Calculated properties

* Ge<sub>3</sub>U (Pm-3m, #221): r2SCAN volume 18.3 Å³ per atom; vs observed: volume 18.60 Å³/atom (diffraction)
* NiOsPtRh (Pmmm, #47), (010) in-plane biaxial strain of +1.2%: MACE-MPA-0 (machine-learned potential) volume 14.0 Å³ per atom
* Al<sub>4</sub>Co<sub>2</sub>NiRu (P4/mmm, #123), (100) in-plane biaxial strain of -2.4%: SevenNet-0 (machine-learned potential) energy relative to the unstrained cell 6.294 meV/atom, mean in-plane stress, positive in tension -3.477 GPa
* GePbPt<sub>5</sub> (P4/mmm, #123): r²SCAN-L density of states within about 0.2 eV of the Fermi level 0.152 states/eV per atom
* AsC<sub>2</sub>Mn<sub>4</sub>Sn (P-6m2, #187), with the lattice vectors of Mn<sub>4</sub>GeC<sub>2</sub>As: LDA density of states within about 0.2 eV of the Fermi level 0.791 states/eV per atom, spin polarisation near the Fermi level 0.30 %, largest spin moment on one atom 1.437 μB
* Ba2TaO4 (I4/mmm): RPA@r²SCAN formation energy -3.03 eV per atom
* ClGeI (Pnma, #62), with the lattice vectors of SnClI: rev-vdW-DF2 electron effective mass 0.47 electron masses
* CoCu<sub>4</sub>Nb (F-43m, #216), (001) in-plane biaxial strain of -3%: SevenNet-l3i5 (machine-learned potential) energy relative to the unstrained cell 21.40 meV/atom, mean in-plane stress, positive in tension -9.699 GPa